Ti-In compound Ti₃In (P4/mmm, #123) | rev-vdW-DF2 | volume: 17.9 Å³/atom
W-Nb-Ni compound W₂Nb₃Ni (Pmmm, #47) | DFT-PBEsol | volume: 16.0 Å³/atom
MgCuSTe (P4/mmm) | DFT-PBEsol | volume: 19.4 Å³/atom
RuIr3Ni4Ge4 (P3m1) | DFT-PBEsol | volume: 12.9 Å³/atom
mercury zinc sulfide HgZnS₂ (P6₃mc, #186) | Stillinger-Weber (force field) | volume: 22.3 Å³/atom
B1 SrO, +1% biaxial strain parallel to (110) | DFT-HSE06 | volume: 17.5 Å³/atom; vs experiment: unstrained SrO (Fm-3m): volume 17.19 Å³/atom (298 K, diffraction)
HfMnC (P-62m) | DFT-PBEsol | volume: 10.9 Å³/atom
Fe-Co-Al-In compound Fe₂Co₄AlIn (P4/nmm, #129) | DFT-PBEsol | volume: 11.9 Å³/atom
Ta-Rh-Fe compound Ta₄RhFe₃ (P4/mmm, #123) | CHGNet 0.3.0 (machine-learned potential) | volume: 14.8 Å³/atom
Ru2IrO6 (P-3m1), -1.6% biaxial strain in the (0001) plane | DFT-PBEsol | volume: 9.2 Å³/atom
Zn₄CdSe₄Te (R3m, #160) | MACE-MPA-0+D3(BJ) (machine-learned potential) | volume: 24.9 Å³/atom
Ag-Ni-Cu-Al compound Ag₂NiCu₂Al₅ (Cm, #8) | DFT-r2SCAN | volume: 14.9 Å³/atom
Zr-Ga-Ni compound ZrGaNi₆ (P4/mmm, #123) | DFT-HSE06 | volume: 11.9 Å³/atom
lead bismuth tantalum oxide Pb₂BiTaO₆ (C2/m, #12), -1% biaxial strain parallel to (100) | MACE-MPA-0 (machine-learned potential) | volume: 15.3 Å³/atom
titanium niobium vanadium nitride TiNbV₂N₄ (P4/mmm, #123), -1% biaxial strain parallel to (110) | PET-MAD-S 1.6 (machine-learned potential) | volume: 9.3 Å³/atom
Sr3WS6 (C2/m) | DFT-r2SCAN | volume: 25.7 Å³/atom